DFT results

- rubidium lead trichloride [R$\bar{3}$], +0.8% biaxial strain in the (11-20) plane: r²SCAN mean atomic volume 37 Å3/atom
- NbOBrI$_{2}$ [C2/m], -1% biaxial strain in the (010) plane: MACE-MPA-0+D3(BJ) (machine-learned potential) mean atomic volume 29 Å3/atom
- Ba$_{2}$RhPdSn$_{4}$ [Amm2], at 1.5 GPa: BEEF-vdW mean atomic volume 27 Å3/atom
- Ca$_{2}$MgHgAs$_{4}$ [I$\bar{4}$m2]: r²SCAN mean atomic volume 23 Å3/atom
- Ir$_{3}$CuAl$_{4}$ [P2/m]: r²SCAN mean atomic volume 14 Å3/atom
- Li3RbS2 [#12]: SevenNet-0+D3(BJ) (machine-learned potential) mean atomic volume 19 Å3/atom
- tungsten carbide [P4/nmm], +2.25% biaxial strain in the (100) plane: r²SCAN mean atomic volume 11 Å3/atom; vs observed: unstrained WC (P-6m2): volume = 10.38 Å³/atom (300 K, diffraction)
- K$_{2}$N$_{2}$Cl [C2/m], +0.75% uniaxial strain along [100]: GGA-PBEsol mean atomic volume 23 Å3/atom
- Mg$_{2}$STe [P$\bar{4}$m2]: SevenNet-l3i5 (machine-learned potential) mean atomic volume 28 Å3/atom
- VCo7 [P-6m2]: SevenNet-l3i5 (machine-learned potential) mean atomic volume 11 Å3/atom
- VCo$_{2}$Si$_{3}$ [R3m], +0.5% uniaxial strain along [0001]: SevenNet-0 (machine-learned potential) mean atomic volume 13 Å3/atom
- Ti$_{2}$CuAl [Pmmm], at 16 GPa: GGA-PBEsol mean atomic volume 13 Å3/atom
- MoRh$_{2}$Pt [Pmm2]: GGA-PBEsol mean atomic volume 14 Å3/atom
- Ba$_{2}$Pb$_{2}$As$_{2}$O [I4/mmm]: r²SCAN mean atomic volume 29 Å3/atom
- FeGaO$_{4}$ [I4$_{1}$md], -1.6% biaxial strain in the (001) plane: CHGNet 0.3.0 (machine-learned potential) mean atomic volume 10 Å3/atom
- Ba$_{2}$Pt$_{3}$AuSn$_{4}$ [P$\bar{4}$m2]: LDA mean atomic volume 24 Å3/atom
- LaHfNO$_{2}$ [Imma], at 2.5 GPa: GGA-PBEsol mean atomic volume 13 Å3/atom
- K$_{5}$PtCuO$_{2}$ [P4/mmm]: MACE-MPA-0 (machine-learned potential) mean atomic volume 30 Å3/atom
- RhPtAgAl [F$\bar{4}$3m], at 5 GPa: LDA mean atomic volume 14 Å3/atom
- TiTaRu$_{2}$Si$_{4}$ [P4mm]: GGA-PBEsol mean atomic volume 14 Å3/atom
- C$_{40}$H$_{60}$N$_{2}$O$_{6}$ [P$\bar{1}$], at 1 GPa: r2SCAN+D3(BJ) mean atomic volume 7 Å3/atom; vs observed: C40H60N2O6 (P-1) at ambient pressure: volume = 8.25 Å³/atom (120 K, diffraction)
- nickel orthosilicate spinel, at 20 GPa: HSE mean atomic volume 9 Å3/atom; vs observed: Ni2SiO4 (Fd-3m) at ambient pressure: volume = 9.30 Å³/atom (296 K, diffraction)
- Zr$_{4}$GaB [P4/mcc]: r²SCAN mean atomic volume 18 Å3/atom
- ScLaSe3 [P21/m]: r²SCAN mean atomic volume 27 Å3/atom
- Ti$_{3}$FeS$_{6}$ [R$\bar{3}$]: SevenNet-0 (machine-learned potential) mean atomic volume 16 Å3/atom
- Mo2ReS3Se3 [Cm, No. 8]: r2SCAN+D3(BJ) mean atomic volume 19 Å3/atom
- PtRhCo$_{8}$ [P4/m], +2% biaxial strain in the (001) plane: SevenNet-l3i5 (machine-learned potential) mean atomic volume 12 Å3/atom
- Ta6W5Nb [Immm], -0.5% biaxial strain in the (001) plane: r²SCAN mean atomic volume 17 Å3/atom
- Ba$_{3}$Mg$_{6}$Pt$_{3}$Ag$_{2}$Au [Fmm2], +3% biaxial strain in the (010) plane: GGA-PBEsol mean atomic volume 24 Å3/atom
- C$_{4}$H$_{6}$N$_{2}$S$_{2}$Sn [Pmmn], at 4 GPa: HSE06+D3 mean atomic volume 12 Å3/atom; vs observed: C4H6N2S2Sn (Pmmn) at ambient pressure: volume = 13.92 Å³/atom (174 K, diffraction)
- Au$_{7}$Pt$_{2}$ [P$\bar{3}$1m]: r²SCAN mean atomic volume 17 Å3/atom
- RuIr$_{2}$Ge [Fm$\bar{3}$m]: r²SCAN (remark: doubtful) mean atomic volume 15 Å3/atom